MN12-SX gives rocksaline WMgN₂ (biaxially strained by -1% in the (0001) plane) a calculated Eg^dir of 2.630 eV.
r²SCAN+D3(BJ) predicts that W₂TaS₄Se₂ (P3m1, no. 156) (ε_biax = +2.25% in the (0001) plane, all other strains zero) has a density of states within about 0.2 eV of the Fermi energy of 0.269 states/eV per atom, a strain energy Es of 16.04 meV/atom and an average in-plane normal stress (+ tensile, − compressive) of 5.635 GPa.
HSE06+BSE predicts that orthorhombic MgSiN2 (Pna21) (+0.8% uniaxial strain along [001]) has a BSE refractive index at 589 nm of 2.154.
AM05 gives Sc2Ni3Cu3 (R32) an atomic volume of 13.1 Å³/atom.
HSE06 hybrid DFT predicts that ZnMg₅STe₅ (P3m1, no. 156) has a calculated Eg^dir of 2.428 eV and a directional harmonic mean hole mass ⟨1/mh*⟩⁻¹ of 0.530 m0.
DFT (PBEsol) predicts that cadmium silicon diarsenide (CdSiAs₂) (Amm2, no. 38) has an atomic volume of 24.4 Å³/atom.
DSH gives elpasolite AlLiK₂H₆ a calculated bandgap of 4.65 eV.
PBEsol+DMFT gives CaFeOTe (P21/m) (+1% biaxial strain in the (001) plane) a maximum long-time d-shell magnetic moment in the paramagnetic phase of 3.771 Bohr magnetons and a maximum instantaneous local moment of a d shell of 3.805 Bohr magnetons.
r²SCAN+D3(BJ) predicts that C₃H₂₀N₄O₁₀ (Fmm2, no. 42) has an atomic volume of 7.8 Å³/atom. Experimentally, it has a volume of 8.10 Å³/atom (diffraction).
HSE06 hybrid DFT gives rubidium iron fluoride (RbFeF₆) (R3̄m, no. 166) (120° spin-spiral state) a highest spin moment of any atom of 2.728 Bohr magnetons and an energy referenced to the calculation started from parallel spins of 5.583 meV per Fe atom.
HSE06 hybrid DFT predicts that Cd₃PbS₃Se (R3m, no. 160) (at 4 GPa) has a (V − V0)/V0 of -6.770 %.
DFT (PBEsol) predicts that Hg₄PbSe₂Te₃ (C2/m, no. 12) has an atomic volume of 26.5 Å³/atom.